Calculated properties

r²SCAN run on YGa2Ge2 [I4/mmm] finished: atomic volume = 20 Å^3/atom
GGA-PBEsol run on NbAl [Fd-3m], on the lattice of WAl (remark: without LO-TO splitting) finished: top zone-centre optical mode = 363 cm-1
LDA run on Hf4AlAsN2 [P-6m2] (remark: doubtful: it includes the strain energy of another functional's geometry) finished: enthalpy of formation = -1.5 eV per atom
r²SCAN run on Fe2AlB2 MAB phase finished: unit-cell edge length a = 2.891 Å, cell length c = 2.863 Å, volumetric mass density = 5.878 g/cm³, mean nearest-neighbour (NN) spacing = 1.999 Å, average bond length from Al to its 2 closest atoms = 2.252 Å; vs experimental value: a = 2.923, b = 11.027, c = 2.865 Å (powder XRD, on the paper's own axes)
r²SCAN run on SrMg2Sn2 [I4/mmm], +2.4% uniaxial strain along [110], other dimensions held finished: lowest zone-centre optic mode frequency (negative when imaginary) = 43.99 cm-1
GGA-PBEsol run on TaNbAl6 [P4/mmm] finished: calculated VBM–CBM gap = 0.0 eV
r²SCAN run on silicon diselenide (SiSe2) [I-42d], at 1.5 GPa finished: volumetric strain = -5.438 %
r2SCAN+D4 run on Ba2CuAgO3 [Cm] finished: mean clamped-ion dielectric constant = 4.242, long-wavelength index of refraction (isotropic average) = 2.060
r²SCAN run on Y6Ge3Se2S [C2/m], +1.5% biaxial strain in the (001) plane finished: unit-cell edge length a = 7.222 Å, b-axis lattice constant = 12.51 Å, cell length c = 7.090 Å, volumetric mass density = 5.189 g/cm³, mean nearest-neighbour (NN) spacing = 2.897 Å, shortest S–X distance (X in the first shell) = 2.944 Å
HSE06+D3(BJ) run on In3Ga5Se5S3 [P3m1], at 2 GPa finished: lowest zone-centre optic mode frequency (negative when imaginary) = 19.55 cm-1
HSE run on LaAuO [P4/nmm] finished: c13 = 55.12 GPa, c33 = 109.2 GPa, c44 = 9.33 GPa, Poisson's ratio (Hill) = 0.367, longitudinal sound velocity v_l (polycrystalline) = 3.337 km/s, polycrystalline transverse sound velocity = 1.530 km/s
vdW-DF2 run on Li3RhO4 [Cmmm] (remark: not the ground state) finished: net magnetization = 0.2 Bohr magnetons per atom